NaCuH2 (No. 122) / hybrid DFT (HSE06) / calculated minimum direct energy gap 3.90 eV
K3NaAu2As2 (P21/m) / hybrid DFT (HSE06) / calculated minimum direct energy gap 1.38 eV
RbTaOCl4 (No. 31) / hybrid DFT (HSE06) / calculated minimum direct energy gap 4.11 eV / bandgap calculated with spin–orbit coupling (SOC) 4.06 eV
LiAlSi2S6 (No. 43) / hybrid DFT (HSE06) / calculated minimum direct energy gap 4.13 eV
α-LiGaO2 / hybrid DFT (HSE06) / calculated minimum direct energy gap 6.12 eV [observed: LiGaO2 (Pna21): band gap 5.6 eV (powder, optical band gap)]
AlWO4 (C2/m) / DFT (r2SCAN) / calculated minimum direct energy gap 1.45 eV
ZnAuVO4 (No. 82) / hybrid DFT (HSE06) / calculated minimum direct energy gap 2.88 eV / bandgap calculated with spin–orbit coupling (SOC) 2.24 eV
MgF2 (No. 162) / hybrid DFT (HSE06) / calculated minimum direct energy gap 9.47 eV [observed: MgF2 (P42/mnm): band gap 12.4 eV (reflectance)]
NbBO4 (No. 88) / DFT (r2SCAN) / calculated minimum direct energy gap 3.00 eV
K2AgAs3Se6 (No. 14) / hybrid DFT (HSE06) / calculated minimum direct energy gap 2.20 eV
Zr2GeWN6 (No. 146) / DFT (r2SCAN) / calculated minimum direct energy gap 2.26 eV
Na2SO3 (P-3) / hybrid DFT (HSE06) / calculated minimum direct energy gap 6.72 eV